PtSSe, substitutional chlorine impurity at the sulfur site (Cl_{S}) in a sheet, 1 in 12 by PW91 → calculated largest gap near EF 1.247 eV, calculated E_LUMO − E_HOMO 0.000 eV
cubic tin monophosphide, substitutional germanium impurity at the phosphorus site (Ge_{P}), 1 in 16 by DFT (PBEsol) → near-Fermi-level density of states (DOS, window half-width ≈ 0.4 eV) 0.335 states/eV per atom
InSc2N3 (10-10) surface in No. 164, 11.3 Å film by DFT (PBEsol) → electron affinity 3.44 eV
silicon disulfide in No. 14 by PET-OMAD-S+D3(BJ) (machine-learned potential) → cell volume per atom 20.9 A^3/atom; vs measured: SiS2 (I-42d): volume 21.34 Å³/atom (diffraction)
lanthanum hexaboride (110) surface in No. 221, 8.8 Å film by DFT (PBEsol) → calculated energy band gap 0.00 eV
PtZrGe2 (100) surface in No. 31, 8.2 Å film by DFT (PBE) → near-Fermi-level density of states (DOS, window half-width ≈ 0.2 eV) 0.533 states/eV per atom
CoLi2Cl4 in No. 65, substitutional iron impurity at the cobalt site (Fe_{Co}), 1 in 4 by DFT (PBEsol) (remark: doubtful: the cells may be in different spin or electronic states, so their differences needn't come from the stated change) → relative change in volume per atom -0.922 %
CdCl2-type cobalt chloride in No. 166, 2D sheet, 1 layer by r2SCAN+rVV10 → maximum local spin moment 2.603 μ_B
Ni8MgMn3Sn4 in Pm-3m by DFT (PBE) → magnetization M 0.75 μ_B/atom
δ′-niobium nitride (10-10) surface in No. 194, 7.7 Å film by DFT (PBE) → work function 3.08 eV; vs measured: NbN (phase not stated): work function 3.92 eV
Ti2SiGe (100) surface in No. 31, 5.5 Å film by DFT (r2SCAN) → near-Fermi-level density of states (DOS, window half-width ≈ 0.2 eV) 0.448 states/eV per atom
GeSi2C2Sn in No. 156, substitutional boron impurity at the carbon site (B_{C}) (next to 3 Si and 1 Sn), 1 in 8 by r2SCAN+D3(BJ) → near-Fermi-level density of states (DOS, window half-width ≈ 0.4 eV) 0.072 states/eV per atom